NiAg (P-6m2)
functional: r2SCAN
remark: doubtful
density of states within about 0.2 eV of the Fermi level: 0.910 states/eV per atom
spin polarisation near the Fermi level: -64.09 %

As2Te2Se, sheet
functional: revPBE
electron affinity: 3.87 eV

PbSi4C5 (P3m1)
functional: PBE
volume: 12.0 Å³ per atom

ordered Al0.75Ga0.25Bi (P-43m)
functional: PBEsol
volume: 32.0 Å³ per atom

wurtzite GaP (P63mc)
functional: LDA
formation energy: -0.39 eV per atom
experimental value: GaP (cubic, F-43m): formation enthalpy -102.5 kJ/mol (298 K)

ordered In1.5Ga0.5O3 (R3), (0001) in-plane biaxial strain of +1.5%
functional: RPBE
theoretical smallest direct gap: 1.537 eV

MnFe2Ir4Ni5 (Pmmm)
functional: PET-OMat-S (machine-learned potential)
remark: without LO-TO splitting
highest zone-center phonon: 248 cm⁻¹

SrNi2O4 (Pnma)
functional: PBE+U
lattice constant a: 9.346 Å
lattice constant b: 3.082 Å
lattice constant c: 10.79 Å

AgMg (R-3m)
functional: MACE-MPA-0 (machine-learned potential)
remark: without LO-TO splitting
highest zone-center phonon: 214 cm⁻¹

HfTa3C2N2 (P3m1)
functional: SCAN
density of states within about 0.2 eV of the Fermi level: 0.395 states/eV per atom

CuSnO2, sheet
functional: r2SCAN
remark: without LO-TO splitting
highest zone-center phonon: 587 cm⁻¹

Mg4OsN4 (P-43m)
functional: PBE
remark: doubtful
magnetic moment: 0.20 μB per atom

B1-MoN (Fm-3m)
functional: PBEsol
volume: 9.9 Å³ per atom
experimental value: MoN (P63mc): volume 10.01 Å³/atom (diffraction)

TiWCo4 (F-43m), uniaxially strained by -3% along [110]
functional: revTPSS
density of states within about 0.2 eV of the Fermi level: 1.495 states/eV per atom
spin polarisation near the Fermi level: -22.85 %
largest spin moment on one atom: 0.705 μB

W4Ag3 (Fmm2), uniaxially strained by -1.5% along [001]
functional: r2SCAN
lattice constant a: 3.182 Å
lattice constant b: 4.421 Å
lattice constant c: 32.34 Å
density: 15.46 g/cm³
mean distance to the nearest neighbour: 2.719 Å
shortest distance from Ag to its first shell of neighbours: 2.724 Å

SnSTe (R3m)
functional: SCAN
density of states within about 0.2 eV of the Fermi level: 0.577 states/eV per atom
mean Fermi velocity: 6.707 10⁵ m/s

ordered PbTe0.5S0.5 (Ima2)
functional: PBEsol
volume: 28.9 Å³ per atom

FeCoB2 (Pmc21), +1.6% uniaxial strain along [001]
functional: PBE
magnetic moment: 0.29 μB per atom

RuFe (Pm-3m)
functional: vdW-DF2
density of states within about 0.2 eV of the Fermi level: 1.511 states/eV per atom
mean Fermi velocity: 3.501 10⁵ m/s
spin polarisation near the Fermi level: 0.69 %
largest spin moment on one atom: 2.640 μB

Mn2AuAl (Pmmm), +1.5% biaxial strain in the (001) plane, other dimensions held
functional: PBE
density of states within about 0.2 eV of the Fermi level: 0.719 states/eV per atom
mean Fermi velocity: 3.325 10⁵ m/s
spin polarisation near the Fermi level: -48.13 %
largest spin moment on one atom: 3.408 μB

CdB2HfO6 (R-3)
functional: r2SCAN
theoretical band gap: 4.62 eV

CrAlBr6, sheet
functional: PBEsol
ionization energy: 6.38 eV

Pb2RuTaO6 (P4/mmm), uniaxially strained by -1% along [001]
functional: PBEsol
density of states within about 0.2 eV of the Fermi level: 0.322 states/eV per atom
spin polarisation near the Fermi level: -36.38 %
largest spin moment on one atom: 0.695 μB
energy relative to the unstrained cell: 1.454 meV/atom
uniaxial stress, positive in tension: -3.455 GPa

Al3As2Sb (Imm2)
functional: PBEsol
remark: doubtful
static dielectric constant: 12.4